Simulation summary

When 2H-ZnS is calculated with GGA-PBE, the calculated minimum direct band gap is 2.077 eV. In experiments on ZnS (P63mc), the band gap is 3.91 eV (2H, 2 K, gap at Gamma).
We ran GGA-PBE on VTaO4 (Cmmm) (uniaxial strain ε = -1.2% along [001]) and found that its net spin moment is 0.33 μB/atom.
When Pb4Sb2O (I4/mmm) is calculated with GGA-PBE, the ΔHf is -0.24 eV per atom.
We ran MS2 on LuFe6Ge3Si3 (P-6m2) (uniaxial ε_[0001] = +2.4%, ε⊥ = 0) and found that its calculated energy gap is 0.00 eV.
We ran GGA-PBE on Sc4In3N7 (C2/m) and found that its static dielectric constant ε0 is 50.3.
We ran r²SCAN on CoNiCuAl3 (Cmcm) and found that its D_calc is 5.960 g/cm3, its ⟨dNN⟩ is 2.434 Å, its cell length a is 4.134 Å, its unit-cell edge length b is 8.449 Å, its unit cell dimension c is 8.363 Å and its average Co-site bond length (14 nearest neighbors) is 2.673 Å.
We ran GGA-PBE on InGa2PAs2 (P3m1) (uniaxial strain ε = -2.4% along [1-100]) and found that its average transverse strain is 0.594 %.
When SnSi3O8 (Pmm2) (-1% uniaxial strain along [001]) is calculated with rigid-ion Morse (force field), the mean atomic volume is 9.2 Å^3/atom.
When ScInGaAlN4 (P1) (P1 site ordering, fraction of unlike pairs = 56%) is calculated with HSE (remark: doubtful: it includes the strain energy of another functional's geometry), the energy relative to the ordered Pm structure is -2.439 meV atom⁻¹.
We ran GGA-PBEsol on NaS (Pm-3m) and found that its mean atomic volume is 18.8 Å^3/atom. When NaS (R-3m) is measured, the volume is 26.23 Å³/atom (diffraction).
We ran PET-OMat-S (machine-learned potential) on RuNi3Cu2Al4 (P3m1) and found that its Voigt–Reuss–Hill shear modulus is 44.60 GPa, its modulus of elasticity (Hill average) is 120.7 GPa, its elastic constant C11 is 199.0 GPa, its elastic constant C12 is 121.7 GPa, its elastic constant C13 is 81.86 GPa and its elastic constant C33 is 268.3 GPa.
We ran GGA-PBEsol on Li2Sn2C3 (R3m) (at 6 gigapascals) and found that its DOS near EF (about ±0.2 eV) is 0.308 states/eV per atom.